How well do first-principles methods describe FeSi-type AuBe?

Electron-phonon coupling
- calculated, DFT-PBEsol: 0.627
- calculated, linear response in PBEsol: 0.6
- calculated, DFT-r2SCAN: 0.716
- expt.: 0.54 (cubic FeSi-type B20, by McMillan's formula, specific heat and McMillan inversion)

Band gap
- calculated, DFT (LDA): 0.00 eV
- calculated, DFT-PBEsol: 0.00 eV
- calculated, DFT-HSE06: 0.00 eV
- calculated, PBEsol+SOC: 0.00 eV
- calculated, SG4: 0.00 eV
- calculated, AM05: 0.00 eV
- calculated, DFT-r2SCAN: 0.00 eV
- calculated, WC: 0.00 eV
- calculated, HSE12: 0.00 eV
- calculated, DFT-PBE: 0.00 eV
- calculated, RPBE: 0.00 eV
- calculated, TPSS: 0.00 eV
- calculated, PBEsol+D3(BJ): 0.00 eV
- calculated, r²SCAN+SOC: 0.00 eV
- expt.: 0 eV (a metal, no gap)

Superconducting temperature
- calculated, isotropic Eliashberg theory in PBEsol: 3.2 K
- calculated, anisotropic Eliashberg theory in PBEsol: 3.5 K
- expt.: 3.2 K (by electrical resistivity, on a polycrystal)

Debye temperature
- calculated, DFT-r2SCAN: 275 K
- expt.: 295 K (B20 (FeSi type), calorimetric, low-temperature heat capacity)

Lattice constant a
- calculated, DFT-r2SCAN: 4.687 Å
- calculated, DFT-PBEsol: 4.658 Å
- expt.: 4.659 Å (B20 (FeSi type), 300 K, powder X-ray diffraction)
- expt.: 4.67 Å (β, FeSi type (B20))
- expt.: 4.668 Å (FeSi type (B20))
- expt.: 4.669 Å (FeSi type (B20))

Volume
- calculated, PET-OMAD-S (machine-learned potential): 12.62 Å³/atom
- calculated, DFT-r2SCAN: 12.87 Å³/atom
- calculated, SG4: 12.59 Å³/atom
- calculated, PET-OMat-S (machine-learned potential): 13 Å³/atom
- calculated, PBEsol+SOC: 12.56 Å³/atom
- calculated, DFT-HSE06: 12.84 Å³/atom
- calculated, DFT-PBEsol: 12.8 Å³/atom
- calculated, PET-MAD-S 1.6 (machine-learned potential): 12.98 Å³/atom
- calculated, r²SCAN+SOC: 12.77 Å³/atom
- calculated, DFT-PBE: 13.09 Å³/atom
- calculated, r²SCAN+D3(BJ)-ATM: 12.76 Å³/atom
- calculated, DFT (LDA): 12.37 Å³/atom
- calculated, TPSS: 12.92 Å³/atom
- calculated, HSE12: 12.83 Å³/atom
- expt.: 12.71 Å³/atom (diffraction)